First-principles data

Y3(BO3)S3 (No. 2) by hybrid DFT (HSE06) -> computed minimum direct energy gap 2.49 eV, computed band gap in the presence of spin-orbit coupling 2.46 eV
C24H30CdN4O10S2 (No. 5) by hybrid DFT (HSE06) -> computed minimum direct energy gap 5.14 eV, computed band gap in the presence of spin-orbit coupling 5.14 eV
melilite-type Sr2ZnSi2O7 by hybrid DFT (HSE06) -> computed minimum direct energy gap 6.23 eV, computed band gap in the presence of spin-orbit coupling 5.81 eV
Cs3In2Br9 (No. 194) by hybrid DFT (HSE06) -> computed minimum direct energy gap 3.43 eV, computed band gap in the presence of spin-orbit coupling 3.37 eV
Tl2UPuS4 (No. 10) by hybrid DFT (HSE06) -> computed minimum direct energy gap 0.76 eV
RuC4O4I2 (C2/c) by hybrid DFT (HSE06) -> computed minimum direct energy gap 3.38 eV, computed band gap in the presence of spin-orbit coupling 3.17 eV, computed direct gap Eg,dir with spin-orbit coupling included 3.19 eV
Ni(OH)2 (No. 8) by r²SCAN+U -> computed minimum direct energy gap 3.94 eV [expt.: Ni(OH)2 (P-3m1): optical gap 3.7 eV (approximate, p-type, discharged electrode material, optical absorption)]
C11H9NO4 (No. 2) by hybrid DFT (HSE06) -> computed minimum direct energy gap 3.00 eV, computed band gap in the presence of spin-orbit coupling 3.00 eV
Pb2O3 (No. 63) by GW (G0W0@r²SCAN) -> computed minimum direct energy gap 2.19 eV, spectral weight of the quasiparticle peak at the VBM 0.74, quasiparticle residue at the bottom of the conduction band 0.77, computed band gap in the presence of spin-orbit coupling 1.98 eV, computed direct gap Eg,dir with spin-orbit coupling included 2.17 eV
Cs2Ca3F8 (No. 12) by hybrid DFT (HSE06) -> computed minimum direct energy gap 8.16 eV, computed band gap in the presence of spin-orbit coupling 8.05 eV
CsAuI2 (No. 12) by r²SCAN+rVV10 -> computed minimum direct energy gap 3.44 eV, computed band gap in the presence of spin-orbit coupling 2.92 eV
YFeSbO6 (No. 149) by r²SCAN+U -> computed minimum direct energy gap 0.73 eV, computed band gap in the presence of spin-orbit coupling 0.60 eV
CrAsS3 (Pnma) by r²SCAN+rVV10 -> computed minimum direct energy gap 1.07 eV
RbSnAs (No. 186) by hybrid DFT (HSE06) -> computed minimum direct energy gap 0.77 eV, computed band gap in the presence of spin-orbit coupling 0.71 eV, computed direct gap Eg,dir with spin-orbit coupling included 0.74 eV
K3Tl(SeO3)2 (No. 147) by DFT (r2SCAN) -> computed minimum direct energy gap 3.84 eV, computed band gap in the presence of spin-orbit coupling 3.14 eV
MgIr2O6 (P42/mnm) by hybrid DFT (HSE06) -> computed minimum direct energy gap 1.00 eV
LaPdBi (F-43m) by r²SCAN+rVV10 -> computed minimum direct energy gap 0.71 eV, computed band gap in the presence of spin-orbit coupling 0.16 eV [expt.: band gap 0.05 eV (polycrystal, thermal activation of resistivity above room temperature)]
Zr2OsPtSb2 (I-42d) by hybrid DFT (HSE06) -> computed minimum direct energy gap 1.97 eV, computed band gap in the presence of spin-orbit coupling 1.66 eV, computed direct gap Eg,dir with spin-orbit coupling included 1.80 eV
As2P (P1) by hybrid DFT (HSE06) -> computed minimum direct energy gap 1.20 eV, computed band gap in the presence of spin-orbit coupling 1.05 eV
LiSrTeBr (No. 166) by r²SCAN+rVV10 -> computed minimum direct energy gap 3.65 eV, computed band gap in the presence of spin-orbit coupling 3.00 eV
LiTl3Mn2Cl8 (No. 164) by r²SCAN+U+rVV10 -> computed minimum direct energy gap 4.13 eV, computed band gap in the presence of spin-orbit coupling 3.69 eV
LiAcNbN3 (No. 15) by DFT (r2SCAN) -> computed minimum direct energy gap 1.59 eV, computed band gap in the presence of spin-orbit coupling 1.30 eV
C8H18BBr2NO2 (P-1) by r²SCAN+rVV10 -> computed minimum direct energy gap 4.63 eV
Zn4SeS3 (No. 160) by GW (G0W0@r²SCAN) -> computed minimum direct energy gap 3.10 eV, spectral weight of the quasiparticle peak at the VBM 0.79, quasiparticle residue at the bottom of the conduction band 0.81, computed band gap in the presence of spin-orbit coupling 2.99 eV, computed direct gap Eg,dir with spin-orbit coupling included 2.99 eV